MoRu2Co (P-6m2) by HISS (remark: doubtful: the run may have ended in a false, metastable or unconverged electronic or spin state) → total magnetic moment per atom 0.9 μB per atom
BaLa2FeS5 (I4/mcm), Al substituting for Fe, 1 in 4 by SevenNet-l3i5 (machine-learned potential) → substitution energy E_sub -1.4 eV
LaPtPdIn (P63mc), (10-10) face, 8.0 Å thick film by HSE06 → work function φ 3.4 eV
Cu2CdSnSSe3 (Cm) by PBEsol → theoretical widest band gap in the vicinity of the Fermi level 0.334 eV, theoretical energy gap between occupied and unoccupied states 0.000 eV
Mg14MnGa (P-6m2) by PBEsol+DMFT → maximum long-time d-shell magnetic moment in the paramagnetic phase 3.481 Bohr magnetons, maximum instantaneous local moment of a d shell 3.583 Bohr magnetons
SrMgZnGe2 (I-4m2) by PET-MAD-S 1.6 (machine-learned potential) (remark: without LO-TO splitting) → top zone-centre optical mode 280 1/cm
MgZn2O3 (I4/mmm), In_Zn defect, 1/10 substitution by HSE06 → theoretical widest band gap in the vicinity of the Fermi level 2.684 eV, theoretical energy gap between occupied and unoccupied states 0.000 eV [experiment: MgZn2O3 (alloy, P63mc): band gap = 3.99 eV (film, optical transmission)]
Ba2Pd6BAs (R-3m), F_B defect, 1/4 substitution by r²SCAN → lattice parameter a 6.127 Å, lattice parameter c 18.11 Å, doped-site bond distance d_avg, averaged over the 6 nearest neighbours 2.667 Å, atomic volume change ΔΩ/Ω_0 0.140 %